In the lab, AgGaSe2 (I-42d) shows a density of 5.71 g/cm³ (single crystal). When AgGaSe$_{2}$ [R-3m] is calculated with r2SCAN meta-GGA, the density is 5.826 g cm⁻³, the mean nearest-neighbor separation is 2.498 angstrom, the length of lattice vector a is 3.786 angstrom, the unit-cell parameter c is 23.11 angstrom and the average distance from the Se site to its 4 nearest neighbors is 2.557 angstrom.
When NbTe2 (C2/m) is measured, the density is 7.6 g/cm³. When NbTe$_{2}$ [Fmm2] is calculated with r2SCAN+D3(BJ), the density is 7.087 g cm⁻³, the mean nearest-neighbor separation is 2.794 angstrom, the length of lattice vector a is 3.699 angstrom, the lattice parameter b is 13.88 angstrom, the unit-cell parameter c is 6.355 angstrom and the average distance from the Te site to its 4 nearest neighbors is 3.005 angstrom.
When BaPbZn2O2S2 [P3m1] is calculated with rev-vdW-DF2, the density is 5.810 g cm⁻³, the mean nearest-neighbor separation is 2.182 angstrom, the length of lattice vector a is 3.942 angstrom and the unit-cell parameter c is 12.14 angstrom.
We ran r2SCAN meta-GGA on BaSb$_{3}$ [P2$_{1}$/c] (at 6 gigapascals) and found that its density is 6.986 g cm⁻³, its mean nearest-neighbor separation is 2.991 angstrom, its minimum first-shell coordination distance d$_{min}$ of Ba is 3.379 angstrom, its distance from Ba to its farthest first-shell neighbor is 3.598 angstrom and its volume strain ε$_{V}$ is -20.08 %.
When Cs$_{3}$TaS$_{4}$ [I-42m] is calculated with HSE06 hybrid DFT, the density is 3.219 g cm⁻³, the mean nearest-neighbor separation is 2.720 angstrom, the length of lattice vector a is 7.340 angstrom, the unit-cell parameter c is 13.55 angstrom and the mean radius of the first coordination shell around the sulfur site is 2.275 angstrom.
When Lu$_{2}$IrCrO$_{8}$ [Cmmm] is calculated with r2SCAN meta-GGA, the density is 8.284 g cm⁻³, the mean nearest-neighbor separation is 1.944 angstrom, the length of lattice vector a is 6.652 angstrom, the lattice parameter b is 6.838 angstrom, the unit-cell parameter c is 6.365 angstrom and the average distance from the Lu site to its 6 nearest neighbors is 2.185 angstrom.
We ran r2SCAN meta-GGA on Cs$_{2}$SnCl$_{6}$ [I4/mmm] (P4/mnc starting geometry) and found that its density is 3.469 g cm⁻³, its mean nearest-neighbor separation is 2.731 angstrom, its length of lattice vector a is 7.396 angstrom, its unit-cell parameter c is 10.45 angstrom and its minimum Sn–neighbor distance d$_{min}$ is 2.454 angstrom.
We ran DFT (PBEsol) on ZrSi$_{3}$ [Pm-3m] and found that its density is 4.730 g cm⁻³, its mean nearest-neighbor separation is 2.793 angstrom, its length of lattice vector a is 3.949 angstrom and its average distance from the Zr site to its 12 nearest neighbors is 2.793 angstrom.
We ran r2SCAN meta-GGA on Pd$_{3}$Pt$_{3}$Ge$_{8}$ [P2/m] (P2/m ordering, 0% unlike pairs) and found that its density is 10.05 g cm⁻³, its mean nearest-neighbor separation is 2.546 angstrom, its length of lattice vector a is 6.911 angstrom, its lattice parameter b is 3.945 angstrom, its unit-cell parameter c is 9.295 angstrom and its conventional unit cell angle β is 104.4 °.
When MgLi2SiS4 [Aem2] is calculated with DFT (PBEsol), the density is 2.003 g cm⁻³, the mean nearest-neighbor separation is 2.198 angstrom, the length of lattice vector a is 7.990 angstrom, the lattice parameter b is 7.405 angstrom and the unit-cell parameter c is 10.90 angstrom.
We ran r2SCAN+rVV10 on SnTe$_{2}$ [P6$_{3}$/mmc] and found that its density is 6.670 g cm⁻³, its mean nearest-neighbor separation is 3.057 angstrom, its length of lattice vector a is 4.153 angstrom, its unit-cell parameter c is 12.46 angstrom and its minimum Sn–neighbor distance d$_{min}$ is 3.057 angstrom.
We ran DFT (PBEsol) on Y6Ir4AgAu [I4/mmm] and found that its density is 10.85 g cm⁻³, its mean nearest-neighbor separation is 2.944 angstrom, its length of lattice vector a is 4.807 angstrom, its unit-cell parameter c is 21.29 angstrom and its average distance from the Ir site to its 14 nearest neighbors is 3.152 angstrom.
When Cd$_{5}$SnSe$_{4}$Te$_{2}$ [Pmm2] is calculated with r2SCAN meta-GGA, the density is 6.693 g cm⁻³, the mean nearest-neighbor separation is 2.911 angstrom, the length of lattice vector a is 3.708 angstrom, the lattice parameter b is 12.02 angstrom, the unit-cell parameter c is 6.966 angstrom and the average distance from the Cd site to its 6 nearest neighbors is 2.967 angstrom.
When CaGaPb [P63/mmc] is calculated with DFT (PBEsol), the density is 6.774 g cm⁻³, the mean nearest-neighbor separation is 2.918 angstrom, the length of lattice vector a is 4.564 angstrom, the unit-cell parameter c is 17.23 angstrom and the average distance from the Pb site to its 3 nearest neighbors is 2.820 angstrom.
We ran r2SCAN meta-GGA on G-phase MnAl$_{12}$ ((001) plane strained biaxially by -0.75%) and found that its density is 3.131 g cm⁻³, its mean nearest-neighbor separation is 2.632 angstrom, its minimum first-shell coordination distance d$_{min}$ of Mn is 2.628 angstrom, its distance from Mn to its farthest first-shell neighbor is 2.640 angstrom and its relative change in the (001) interplanar spacing is 0.386 %.
When CrZn$_{3}$Se$_{4}$ [P-43m] ((110)-layered antiferromagnetic order) is calculated with DFT (PBEsol), the density is 5.238 g cm⁻³ and the mean nearest-neighbor separation is 2.477 angstrom.
We ran DFT (PBEsol) on CuScO$_{2}$ [Fdd2] and found that its density is 3.577 g cm⁻³, its mean nearest-neighbor separation is 1.854 angstrom, its length of lattice vector a is 6.405 angstrom, its lattice parameter b is 8.304 angstrom, its unit-cell parameter c is 9.810 angstrom and its average distance from the Sc site to its 4 nearest neighbors is 1.989 angstrom.
When Ca3CePd4 [P4/mmm] is calculated with DFT (PBEsol), the density is 6.696 g cm⁻³, the mean nearest-neighbor separation is 2.988 angstrom, the length of lattice vector a is 3.484 angstrom, the unit-cell parameter c is 14.02 angstrom and the average distance from the Ce site to its 8 nearest neighbors is 2.963 angstrom.
When Ti (P63/mmc) is measured, the density is 4540 kg/m³ (at STP) and a = 2.95, c = 4.69 Å (hcp, 293 K, derived from rounded cell volume and c/a). When alpha-Ti is calculated with r2SCAN meta-GGA, the density is 4.592 g cm⁻³, the mean nearest-neighbor separation is 2.872 angstrom, the length of lattice vector a is 2.937 angstrom, the unit-cell parameter c is 4.635 angstrom and the average distance from the Ti site to its 12 nearest neighbors is 2.904 angstrom.
We ran rev-vdW-DF2 on Zr$_{2}$TiCrS$_{8}$ [P-3m1] and found that its density is 3.721 g cm⁻³, its mean nearest-neighbor separation is 2.480 angstrom, its length of lattice vector a is 3.525 angstrom, its unit-cell parameter c is 22.34 angstrom and its average distance from the Cr site to its 6 nearest neighbors is 2.385 angstrom.
When BaZrO3 (perovskite type, Pm-3m) is measured, the density is 6.232 g/cm³ (X-ray cell volume). We ran r2SCAN meta-GGA on BaZrO3 [R-3] and found that its density is 5.603 g cm⁻³, its mean nearest-neighbor separation is 2.180 angstrom, its length of lattice vector a is 5.771 angstrom, its unit-cell parameter c is 17.05 angstrom and its average distance from the Ba site to its 6 nearest neighbors is 2.711 angstrom.
As measured, LuGa3 (Pm-3m) has a = 4.169 Å (diffraction). We ran DFT (PBEsol) on L12 LuGa$_{3}$ and found that its density is 9.031 g cm⁻³, its mean nearest-neighbor separation is 2.923 angstrom, its length of lattice vector a is 4.134 angstrom and its average distance from the Lu site to its 12 nearest neighbors is 2.923 angstrom.
When CrFe$_{5}$Pd$_{2}$ [I4/mmm] is calculated with DFT (PBEsol) (remark: doubtful), the density is 9.548 g cm⁻³, the mean nearest-neighbor separation is 2.484 angstrom, the length of lattice vector a is 3.644 angstrom, the unit-cell parameter c is 14.25 angstrom and the average distance from the Pd site to its 12 nearest neighbors is 2.624 angstrom.
When Ag$_{6}$SbPSe$_{6}$ [R3] is calculated with r2SCAN meta-GGA, the density is 6.187 g cm⁻³, the mean nearest-neighbor separation is 2.506 angstrom, the length of lattice vector a is 11.44 angstrom, the unit-cell parameter c is 9.046 angstrom and the average distance from the Se site to its 4 nearest neighbors is 2.618 angstrom.
When CeNiHg [P-62m] is calculated with r2SCAN meta-GGA, the density is 10.89 g cm⁻³, the mean nearest-neighbor separation is 2.806 angstrom, the length of lattice vector a is 7.431 angstrom, the unit-cell parameter c is 3.821 angstrom and the average distance from the Hg site to its 12 nearest neighbors is 3.078 angstrom.
We ran DFT (PBEsol) on GeSiO3 [P2/c] and found that its density is 3.494 g cm⁻³, its mean nearest-neighbor separation is 1.677 angstrom, its length of lattice vector a is 11.40 angstrom, its lattice parameter b is 6.808 angstrom, its unit-cell parameter c is 12.77 angstrom and its conventional unit cell angle β is 121.1 °.
We ran HSE06 hybrid DFT on GaAsO$_{3}$ [R3m] and found that its density is 5.107 g cm⁻³, its mean nearest-neighbor separation is 1.819 angstrom, its length of lattice vector a is 5.449 angstrom, its unit-cell parameter c is 7.308 angstrom and its average distance from the Ga site to its 6 nearest neighbors is 2.034 angstrom.
When Ca$_{2}$Al$_{2}$S$_{2}$Se$_{3}$ [P-3m1] is calculated with r2SCAN+D3(BJ), the density is 3.277 g cm⁻³, the mean nearest-neighbor separation is 2.445 angstrom, the length of lattice vector a is 3.957 angstrom, the unit-cell parameter c is 16.26 angstrom and the average distance from the Ca site to its 6 nearest neighbors is 2.825 angstrom.
When InGa4Al2N7 [R3m] is calculated with r2SCAN meta-GGA, the density is 5.532 g cm⁻³, the mean nearest-neighbor separation is 1.934 angstrom, the length of lattice vector a is 3.203 angstrom, the unit-cell parameter c is 55.32 angstrom and the average distance from the N site to its 4 nearest neighbors is 1.968 angstrom.
We ran r2SCAN meta-GGA on HfTa$_{2}$AlC$_{4}$ [P1] and found that its density is 11.49 g cm⁻³ and its mean nearest-neighbor separation is 2.196 angstrom.
We ran r2SCAN meta-GGA on Ge5STe4 [R-3m] and found that its density is 5.999 g cm⁻³, its mean nearest-neighbor separation is 2.910 angstrom, its length of lattice vector a is 4.146 angstrom, its unit-cell parameter c is 50.51 angstrom and its average distance from the Ge site to its 6 nearest neighbors is 2.929 angstrom.
When CrPb$_{2}$ [P6$_{2}$22] is calculated with r2SCAN meta-GGA, the density is 9.929 g cm⁻³, the mean nearest-neighbor separation is 3.215 angstrom, the length of lattice vector a is 5.629 angstrom, the unit-cell parameter c is 8.527 angstrom and the average distance from the Pb site to its 10 nearest neighbors is 3.262 angstrom.